DFT results

TiMoN (I41md) / SevenNet-l3i5 (machine-learned potential) / elastic constant C44: 73.47 GPa / Poisson's ratio (Hill average): 0.324 / longitudinal speed of sound in a polycrystal: 6.939 km/s / transverse speed of sound in a polycrystal: 3.539 km/s / elastic Debye temperature: 512.3 K
orthorhombic Ca2Si / PW91 / theoretical smallest direct gap: 0.206 eV; vs experiment: band gap 0.9 eV (298 K, from conductivity slope or optical absorption edge, not stated which)
NaNbCl6, two-dimensional (2D) nanosheet, ε_biax = +3% in plane / DFT-PBEsol / ionization energy: 7.71 eV
VCoGe (P6_3/mmc, No. 194), at the lattice parameters of MnCoGe / DFT-r2SCAN / net magnetic moment: 0.26 μB/atom
InGaP2 (P3m1, No. 156) / DFT-PBE / formation energy: -0.29 eV/atom
TlGaSSe, two-dimensional (2D) nanosheet / DFT-HSE06 / theoretical band gap: 2.28 eV
TaNbSb2 (C2, No. 5) / PET-OMat-S+D3(BJ) (machine-learned potential) / volume: 20.8 Å³/atom
PrAs (Fm-3m, No. 225) / DFT-PBEsol / density of states within about 0.2 eV of the Fermi level: 3.694 states/eV per atom / mean Fermi velocity: 0.377 10⁵ m/s / spin polarisation near the Fermi level: 97.26 % / largest spin moment on one atom: 1.845 μB
Li2TaNbS6 (R-3), -1% uniaxial strain along [0001] / DFT-PBEsol / mean transverse strain: 0.361 %
LaY (P-6m2) / DFT-r2SCAN / density of states within about 0.2 eV of the Fermi level: 1.787 states/eV per atom
Ag2SiO3 (Cmcm, No. 63) / DFT-PBE / volume: 14.8 Å³/atom; vs experiment: Ag2SiO3 (P212121): volume 13.35 Å³/atom (diffraction)
PbTi2SnO6 (P4/mmm, No. 123) / DFT-PBEsol / volume: 11.9 Å³/atom
Zr2Ga3Al3 (I-4m2) / DFT-PBEsol / density of states within about 0.2 eV of the Fermi level: 0.254 states/eV per atom
Na2KTlF6 (Fm-3m) / DFT-PBEsol / formation energy: -2.20 eV/atom
Bi4OSe4Te (Cm, No. 8) / MACE-MPA-0+D3(BJ) (machine-learned potential) / bulk modulus: 25 GPa
MgCo2 (P6_3/mmc, No. 194), FM spin arrangement / DFT (LDA) / spin polarisation near the Fermi level: -42.69 % / largest spin moment on one atom: 1.192 μB
zincblende GaAs (F-43m, No. 216) / GFN1-xTB (tight binding) / volume: 24.1 Å³/atom; vs experiment: volume 22.59 Å³/atom (diffraction)
KAg3Se2 (C2/m, No. 12), +1.5% isotropic strain within the (010) plane / DFT-PBE / energy relative to the unstrained cell: 1.631 meV/atom / mean in-plane stress, positive in tension: 0.715 GPa
Pb2CGe (P6_3mc, No. 186), uniaxial ε_[1-100] = +3.6%, ε⊥ = 0 / MACE-MPA-0 (machine-learned potential) / energy relative to the unstrained cell: 7.119 meV/atom / uniaxial stress, positive in tension: 2.495 GPa
Pd2NiGa (Pmm2, No. 25) / DFT-PBE / formation energy: -0.28 eV/atom
CdZn3SSe3 (R3m), -2% uniaxial strain along [1-100] / DFT (LDA) / volume: 22.1 Å³/atom
ZnSiO3 (Imm2, No. 44), input structure: Imm2 / MACE-MPA-0 (machine-learned potential) (remark: without LO-TO splitting) / highest zone-center phonon frequency: 836 cm-1
C15b HfNi5, -3% [110] uniaxial strain / SevenNet-0 (machine-learned potential) / volume: 12.2 Å³/atom
Ti2CoAl3 (Pmm2, No. 25) / DFT (LDA) / net magnetic moment: 0.00 μB/atom
InSc4N5 (R-3m) / PET-OMAD-S (machine-learned potential) / shear modulus (Hill average): 129.5 GPa / Young's modulus (Hill average): 318.6 GPa / elastic constant C11: 395.7 GPa / elastic constant C12: 106.0 GPa / elastic constant C13: 97.73 GPa / elastic constant C33: 378.8 GPa
Mo4S4SeTe3 (P3m1, No. 156), -1% isotropic strain within the (0001) plane / rev-vdW-DF2 / volume: 20.5 Å³/atom
HfV2TiO8 (Cmm2, No. 35), at the lattice parameters of HfNb2TiO8 / DFT-PBEsol / mean distance to the nearest neighbour: 1.905 Å / mean distance from the V site to its 6 nearest neighbours: 1.990 Å
PbZrO3 (I4/mcm, No. 140) / DFT-PBE / hole mass (harmonic mean over directions): 0.807 m_e
sellaite (MgF2), -4.5% [100] uniaxial strain / DFT-PBEsol / static dielectric constant: 5.3; vs experiment: unstrained MgF2 (P42/mnm): static permittivity 5 (bulk value)
NbC (P63/mmc) / DFT-PBEsol / volume: 11.2 Å³/atom; vs experiment: NbC (Fm-3m): volume 11.16 Å³/atom (diffraction)
Pb4S2SeTe (Pm, No. 6), (100) biaxial strain, ε∥ = +2.25%, ε⊥ = 0 / DFT (LDA) / energy relative to the unstrained cell: 8.310 meV/atom / mean in-plane stress, positive in tension: 2.027 GPa
Al3P2As (P3m1, No. 156) / GFN1-xTB (tight binding) / bulk modulus: 69 GPa